phi-AgIn2, Na substituting for In (Na_In), 1 in 16 by DFT (r2SCAN) → mean distance from the doped site to its 15 nearest neighbours 3.387 Å, change in volume per atom 0.196 %
FePt4Pd, (101) slab, about 11 Å thick, with Au for the outermost Pt by HSE12s → density of states within about 0.2 eV of the Fermi level 0.398 states/eV per atom, spin polarisation near the Fermi level -33.93 %, largest spin moment on one atom 3.828 μB
Ir4Pt5 in #139 by MACE-MPA-0 (machine-learned potential) (remark: without LO-TO splitting) → top optical phonon 173 cm⁻¹
Ga5AlN5P in #8 by MACE-MPA-0 (machine-learned potential) → energy of formation -0.51 eV per atom
TiMoNi2Al4 in #25 by DFT (r2SCAN) → lattice constant a 2.804 Å, lattice constant b 4.345 Å, lattice constant c 9.060 Å
body-centered cubic elemental silver by WC → volume 16.9 Å³ per atom [experiment: Ag (Fm-3m): volume = 17.06 Å³/atom (diffraction)]
dinickel boride in #140, Ag substituting for Ni (Ag_Ni), 1 in 16 by DFT (r2SCAN) → density of states within about 0.4 eV of the Fermi level 0.583 states/eV per atom
TiIr, (010) slab, about 8 Å thick ({110} on the underlying tetragonal axes), with Pt for the outermost Ir by rev-vdW-DF2 → work function 4.52 eV
RbLiSnBr5Cl in #1 by hybrid DFT (HSE06) → computed band gap 3.25 eV
YRu4Sn6 in #121, (001) face, 4.9 Å film by DFT-PBEsol → computed band gap 0.00 eV
eulytine (bismuth orthosilicate), Hg substituting for Bi (Hg_Bi), 1 in 8 by DFT (r2SCAN) → lattice constant a 10.27 Å, mean distance from the doped site to its 3 nearest neighbours 2.335 Å, change in volume per atom -1.089 %
wurtzite ZnSe in P63mc, Ge substituting for Zn, 1 in 18 by hybrid DFT (HSE06) → lattice constant a 4.047 Å, lattice constant c 6.661 Å, mean distance from the doped site to its 4 nearest neighbours 2.687 Å, change in volume per atom 1.851 %
SrRhZn, (100) film, about 9 Å thick (on the ordered crystal's own axes) by rMS-RPBEl (remark: doubtful) → density of states within about 0.2 eV of the Fermi level 0.334 states/eV per atom
Zr3TaTe8 in #166 by r2SCAN+D3(BJ) → energy of formation -0.87 eV per atom
Bi2Sb4SeTe8 in #8, 2D form, 1 layer by r2SCAN+D3(BJ) (remark: doubtful) → electron affinity 4.21 eV
CrGa4 in R-3m by hybrid DFT (HSE06) → density of states within about 0.4 eV of the Fermi level 0.128 states/eV per atom
Zr4P3S in #166 by hybrid DFT (HSE06) → density of states within about 0.4 eV of the Fermi level 0.364 states/eV per atom
Cs2TlMnCl6, (110) film, about 8 Å thick (on the ordered crystal's own axes), with Br for the outermost Cl by DFT-PBEsol → mean distance to the nearest neighbour 2.666 Å, height between the outermost atoms 6.835 Å, distance from a replaced site to the nearest atom of the rest of the film 2.454 Å
MgGa5 in C2/m, neutral Mg vacancy, 36-atom cell by HISS → density of states within about 0.4 eV of the Fermi level 0.309 states/eV per atom
ScPd6Ge2 in P-62m by hybrid DFT (HSE06) → density of states within about 0.4 eV of the Fermi level 0.217 states/eV per atom
VRuCoGa in #99 by PET-OMat-S (machine-learned potential) → lowest optical phonon at the zone centre (negative if imaginary) 151.5 cm⁻¹
Pb2CdS3 in #63, (001) face, 11.7 Å film by DFT (LDA) → computed band gap 0.98 eV
WNi8 in #139, (001) face, 7.1 Å film by DFT-PBEsol → density of states within about 0.2 eV of the Fermi level 1.559 states/eV per atom
Ba2LaAg6, (10-10) film, about 7 Å thick ({11-20} on the underlying hexagonal axes), with Cd for the outermost Ag by hybrid DFT (HSE06) → work function 3.11 eV
Pt3Pd5 in #166, neutral vacant Pd site (Va_Pd) (site 1 of 3), 32-atom cell, Pt-rich by hybrid DFT (HSE06) (remark: doubtful: it includes the strain energy of another functional's geometry) → defect formation energy 0.82 eV
Ge4Se7O in #1 by DFT (r2SCAN) → volume 26.9 Å³ per atom
Zr4CuAu3AlGa3 in #160 by DFT (r2SCAN) (remark: doubtful: the gap is so narrow that the bands may be inverted) → hole mass (harmonic mean over directions) 0.360 m_e
CsAsH in #12, neutral vacant H site (Va_H), 54-atom cell by DD-PBE0 (remark: doubtful) → computed widest gap near the Fermi level 1.283 eV, computed gap between filled and empty levels 1.283 eV
Pb2HgS2I2 in #12 by PET-MAD-S 1.6+D3(BJ) (machine-learned potential) → shear modulus (Hill average) 10.35 GPa, Young's modulus (Hill average) 26.92 GPa, Poisson's ratio (Hill average) 0.301, longitudinal speed of sound in a polycrystal 2.302 km/s, transverse speed of sound in a polycrystal 1.228 km/s, elastic Debye temperature 128.3 K
h-TiAl2, Sn substituting for Al (Sn_Al) (site 1 of 3), 1 in 24 by BLYP (remark: doubtful: it includes the strain energy of another functional's geometry) → substitution energy 1.36 eV
TaNi6Zn in #123, Sn substituting for Ta (Sn_Ta), 1 in 4 by DFT-PBEsol → density of states within about 0.4 eV of the Fermi level 0.951 states/eV per atom, spin polarisation near the Fermi level -8.15 %, net spin moment of the cell 1.302 μB, largest spin moment on one atom 0.126 μB
SrGeSe3 in #12, (001) face, 18.8 Å film by r2SCAN+D3(BJ) → computed band gap 1.70 eV